crystal  symmetry  case  method  remark  result  lab value
ZnCd3S4  Pm-3m  -  hybrid DFT (HSE06)  doubtful  computed energy gap 0.45 eV  -
InGa2Al3P6  P3m1  -  hybrid DFT (HSE06)  -  bulk modulus B_0 85 GPa  -
Sc3ZnAl2  P4/mmm  -3% (110) biaxial strain  DFT-PBEsol  without LO-TO splitting  highest phonon wavenumber at q = 0 (without LO–TO splitting) 323 cm^-1  -
CdSiN2  I-42d  -  PET-OMAD-S+D3(BJ) (machine-learned potential)  without LO-TO splitting  highest phonon wavenumber at q = 0 (without LO–TO splitting) 900 cm^-1  -
Pt3Ni2Cu  P4/mmm  -  DFT-PBEsol  -  transverse elastic wave velocity in the polycrystal 2.398 km s⁻¹; Debye temperature Θ_D from the average sound velocity 340.6 K  -
Sn5SSe2Te2  R3m  -  PBE0  -  computed energy gap 0.73 eV  -
Sn2PbSi5  Cmm2  -  DFT-PBEsol  -  Debye temperature Θ_D from the average sound velocity 298.8 K  -
MoWF10  P-1  -  DFT (LDA)  -  maximum local spin moment 0.960 μB  -
AlWN3  Ama2  -  DFT-PBEsol  without LO-TO splitting  highest phonon wavenumber at q = 0 (without LO–TO splitting) 1152 cm^-1  -
Ta5Cr  C2/m  +2% uniaxial deformation along [001], cell otherwise fixed  hybrid DFT (HSE06)  -  average DOS within approximately ±0.2 eV of the Fermi level 0.834 states/eV per atom; ΔE vs. the undeformed cell 5.856 meV per atom; uniaxial stress σ (positive in tension) 5.359 GPa  -
Cs3Bi3SeS5  Cm  -  DFT-PBEsol  -  E_f -0.81 eV atom⁻¹  -
Ga3Al2P4Sb  R3m  -  MACE-MPA-0 (machine-learned potential)  -  wavenumber of the lowest-lying optical phonon at the Brillouin zone centre (negative if imaginary) 42.96 cm^-1  -
KNa2SbSeS3  Cm  -  DFT-PBEsol  doubtful  CBM effective mass 0.87 mₑ  -
Al4PAs2Sb  P-4m2  -  DFT (r2SCAN)  doubtful  wavenumber of the lowest-lying optical phonon at the Brillouin zone centre (negative if imaginary) 72.40 cm^-1  -
BaTiAs2  P63/mmc  -  TM  -  average DOS within approximately ±0.2 eV of the Fermi level 0.272 states/eV per atom  -
In4PSb3  R3m  ε_biax = -4.5% in the (0001) plane, all other strains zero  DFT (LDA)  -  average DOS within approximately ±0.2 eV of the Fermi level 0.042 states/eV per atom; ΔE vs. the undeformed cell 52.99 meV per atom; mean in-plane stress (negative in compression) -6.639 GPa  -
TiRhGe  P-62m  -  PET-MAD-S 1.6 (machine-learned potential)  -  bulk modulus B_0 168 GPa  -
V8NiPd  Cmmm  -  DFT-PBEsol  -  bulk modulus B_0 206 GPa  -
LiSnF3  R3m  -  MS1  -  E_f -2.48 eV atom⁻¹  -
CrCu3  Fm-3m  -  DFT-PBEsol  not the ground state  mean atomic volume 12.0 A^3/atom  -
Sr2CuAgP2  P-6m2  -  PET-OMat-S (machine-learned potential)  -  wavenumber of the lowest-lying optical phonon at the Brillouin zone centre (negative if imaginary) 79.55 cm^-1  -
GaS  R-3m  -1% strain applied along the [0001] axis  DFT (LDA)  -  computed direct band gap 1.348 eV  GaS (3-layer polytype, R-3m): band gap = 2.55 eV (film, room-temperature photoluminescence)
TiAgZn  P-6m2  on the lattice of HfAgZn  r²SCAN-L  -  average DOS within approximately ±0.2 eV of the Fermi level 0.964 states/eV per atom; average Fermi velocity 2.816 10⁵ m/s  -
Rb2LiIrO6  Fm-3m  -  DFT (r2SCAN)  -  E_f -1.12 eV atom⁻¹  -